Simulation summary

When tetragonal BaO₃Ti (+0.8% isotropic strain within the (100) plane) is calculated with HSEsol (remark: doubtful: it includes the strain energy of another functional's geometry), the E(ε) − E(0) is 1.406 meV atom⁻¹.

As measured, CoFe (Pm-3m) has a volume of 11.66 Å³/atom (diffraction). When hexagonal CoFe (P6̄m2, #187) is calculated with MEAM (force field), the atomic volume is 11 A^3/atom.

When orthorhombic NbS₄Ti (Cmmm, #65) is calculated with PBEsol, the formation energy is -1.1 eV per atom.

When hexagonal MoN₂V (P6̄m2, #187) is calculated with TPSS, the mean density of states in a window of roughly ±0.2 eV centred on EF is 0.612 states/eV per atom.